| Crystal | Symmetry | Case | Theory | Remark | Result | experiment |
|---|---|---|---|---|---|---|
| WGe2 | I4/mmm | - | optB88-vdW | - | atomic volume 16 A^3/atom | - |
| LuInSe2 | R3m | +1% biaxial strain in (0001), no Poisson relaxation | GGA-PBEsol | - | E_strained − E_unstrained 1.525 meV/atom; avg. in-plane stress (+ = tension) 0.913 GPa | - |
| ordered HgS0.6Se0.2Te0.2 | R3m | - | r2SCAN meta-GGA | - | atomic volume 29 A^3/atom | - |
| ordered GaP0.25As0.25Sb0.5 | P-4m2 | - | SevenNet-l3i5 (machine-learned potential) | - | atomic volume 26 A^3/atom | - |
| ordered Rb2Sn0.5Ge1.5SbBi | Cm | - | HISS | - | directionally averaged hole effective mass (harmonic mean) 0.280 m_0; mixing energy relative to Rb2Sn2SbBi and Rb2Ge2SbBi in the P3m1 structure 10.74 meV/atom | - |
| InGaPSb | Pmm2 | +1% biaxial strain in the (100) plane | mBJ | - | calculated minimum direct energy gap 0.255 eV | - |
| RbB2NbO6 | R-3 | in the unit cell of KB2NbO6 | N12 | - | static dielectric constant κ 11 | - |
| MnRh2In | R-3m | - | r²SCAN+rVV10 | - | atomic volume 15 A^3/atom | - |
| ordered Hg0.25Zn0.75Se0.25Te0.75 | Pmm2 | strained +2.25% in shear between [100] and [010] | HSE06 hybrid DFT | - | average nearest-neighbor distance 2.607 angstrom; minimum first-shell distance around Te 2.653 angstrom; distance from tellurium to the furthest atom in its first coordination sphere 2.802 angstrom | - |
| Mg2Sc2Cu | I4/mmm | under uniaxial strain of -0.5% in the [100] direction | SevenNet-0 (machine-learned potential) | - | lowest ω_opt(Γ) (< 0 if imaginary) 94.60 cm⁻¹ | - |
| GaAl2N3 | I-4m2 | - | RS-DDH | - | calculated minimum direct energy gap 4.931 eV | GaAl2N3 (alloy, P63mc): band gap = 4.87 eV (film, optical transmittance and reflectance) |
| Heusler FeCo2Ge | - | +1.6% [111] uniaxial strain, lateral dimensions fixed | GGA-PBEsol | - | electronic density of states near the Fermi level (within about 0.2 eV) 1.149 states/eV per atom; ⟨v_F⟩ 2.117 10⁵ m/s; DOS spin polarization near E_F -66.96 %; largest on-site spin moment 2.822 μ_B; E_strained − E_unstrained 3.039 meV/atom; σ_uniaxial (tensile > 0) 5.540 GPa | - |
| InPO4 | I-4 | - | B1WC | - | calculated energy gap 5.2 eV | InPO4 (orthorhombic, Cmcm): band gap = 4.5 eV |
| Si3GeSn2 | I-4m2 | - | PBEsol on HSE06 bands with spin–orbit coupling | doubtful | electron mobility (directional average, 300 K) 5325 cm²/Vs; μ_e,ab (300 K) 6288 cm²/Vs; electron mobility along the c axis at 300 K 3400 cm²/Vs; electron mobility at 300 K averaged over directions in the strained plane 6288 cm²/Vs; μ_e,⊥(300 K) along the strain-plane normal 3400 cm²/Vs | - |
| TaMo3 | P4/mmm | - | TM | - | atomic volume 16 A^3/atom | - |
| PtCuTe4 | P2/m | - | HSE06 hybrid DFT | - | atomic volume 25 A^3/atom | - |
| SrLa2Hg3 | P4/mmm | strained +4.5% in shear between [100] and [001] | PET-MAD-S 1.6 (machine-learned potential) | - | lowest ω_opt(Γ) (< 0 if imaginary) 35.86 cm⁻¹ | - |
| Nb2TaMo2 | I4/mmm | - | r2SCAN meta-GGA | - | mass density 10.94 g/cm3; average nearest-neighbor distance 2.784 angstrom; length of lattice vector a 3.218 angstrom; c-axis length 16.38 angstrom; mean bond length between the Ta site and its 8 nearest neighbours 2.846 angstrom | - |
| 2H-NbSe2 | - | strained +1.5% in shear between [1-100] and [0001] | HISS | - | electronic density of states near the Fermi level (within about 0.2 eV) 0.747 states/eV per atom | - |
| ScZrRhCu | F-43m | +2.25% (001) biaxial strain | GGA-PBEsol | without LO-TO splitting | ω_max(Γ) 248 cm⁻¹ | - |
| CuHg2AlSe2S2 | Fmm2 | - | r2SCAN meta-GGA | - | E_f -0.5 eV atom⁻¹ | - |
| NaTlI2 | R3m | - | HSE06 hybrid DFT | - | calculated energy gap 3.3 eV | - |
| BaAs2 | P21/m | - | r2SCAN meta-GGA | - | atomic volume 29 A^3/atom | BaAs2 (Pc): volume = 28.99 Å³/atom (diffraction) |
| FeIr5 | Cmmm | - | PET-OMat-S (machine-learned potential) | - | compression modulus 197 GPa | - |
| CuSeO3 | P-1 | under an applied pressure of 6 GPa | PBEsol+SOC | not the ground state | magnetization M 0.2 Bohr magnetons per atom | CuSeO3 (Pnma) at ambient pressure: saturation moment per atom = 0.16 μB (powder, SQUID magnetometry in 1 T) |
| LaRhSi2 | R-3m | - | HSE06 hybrid DFT | - | electronic density of states near the Fermi level (within about 0.2 eV) 0.322 states/eV per atom; ⟨v_F⟩ 5.744 10⁵ m/s | - |
| MgZn7Ge4 | P-43m | - | r2SCAN meta-GGA | - | mass density 5.920 g/cm3; average nearest-neighbor distance 2.587 angstrom; length of lattice vector a 6.006 angstrom; mean interatomic distance between magnesium and its 4 nearest neighbouring atoms 2.644 angstrom; mean interatomic distance between zinc and its 4 nearest neighbouring atoms 2.595 angstrom | - |
| ScPtSn | F-43m | - | PET-OMAD-S (machine-learned potential) | - | atomic volume 21 A^3/atom | ScPtSn (P-62c): volume = 19.13 Å³/atom (diffraction) |
| ordered MgTe0.5Se0.5 | P4/nmm | 2:2 superlattice | MS-PBEl | - | m_e* 0.27 m_0 | - |
| MgTa2C | R3m | - | r2SCAN meta-GGA | - | in-plane ρλ product 30.14 10⁻¹⁶ Ω m²; ρ_0λ along c 26.04 10⁻¹⁶ Ω m² | - |
| Hf2Ti2CN | Cmmm | - | HSE06 hybrid DFT | - | E_f -1.0 eV atom⁻¹ | - |
| ordered Mg0.25Cd0.5Hg0.25S | Pm | under uniaxial strain of -1.2% in the [001] direction | MS-PBEl | - | E_strained − E_unstrained 0.628 meV/atom; σ_uniaxial (tensile > 0) -0.579 GPa | - |